Computed values

rhombohedral Zr₃C₂ in R3̄c / DFT-PBEsol / V/N: 15 Å³/atom
W2MoSi6 in C2/m, (110) surface, 8.5 Å film / DFT-PBE / electron work function: 4.6 eV
rhombohedral TiSiC₂(112̄0) in R3m, 7.9 Å film / DFT (LDA) / E_vac − E_CBM: 3.6 eV
TiNb2CN2 in Imm2, (010) surface, 6.5 Å film / DFT-PBE (remark: doubtful: it includes the strain energy of another functional's geometry) / specific surface energy: 1.3 J m⁻²
orthorhombic GaAlPAs in Pmm2, In substituting for Al, 1 in 8 / DFT (LDA) / substitution energy: 0.8 eV
orthorhombic WMo₂Si₆ in C222 / PET-OMAD-S+D3(BJ) (machine-learned potential) (remark: without LO-TO splitting) / ω_max(Γ): 430 1/cm
Mo2SSe3 in P21/m / HSE06@PBE / calculated min. direct gap: 1.563 eV
tetragonal ThOs₂Si₂(100) in I4/mmm, 8.4 Å film / DFT-r2SCAN / specific surface energy: 2.4 J m⁻²
tetragonal FeCo₂Ni in I4̄m2 / WC / total magnetic moment per atom: 1.6 μB/atom
L10 FeNi / MEAM (force field) / arithmetic mean of the Voigt and Reuss shear moduli: 70.91 GPa / polycrystalline Young's modulus (Hill): 188.0 GPa / Poisson's ratio νH in the Hill approximation: 0.326 / vL (polycrystal): 5.761 km s⁻¹ / aggregate shear-wave velocity VS: 2.930 km s⁻¹ / Debye temperature from elastic constants: 432.9 K; vs experiment: FeNi (alloy, Fm-3m): Debye temperature 419 K (from elastic constants, from low-temperature single-crystal elastic constants)
anti-NiAs-type NbN, neutral N self-interstitial, 36-atom cell, Nb-rich / SevenNet-0 (machine-learned potential) / formation energy: 3.9 eV
tetragonal CaFeCoP₂ in I4̄m2 / DFT-PBE / density of states within about 0.2 eV of the Fermi energy: 0.548 states/eV per atom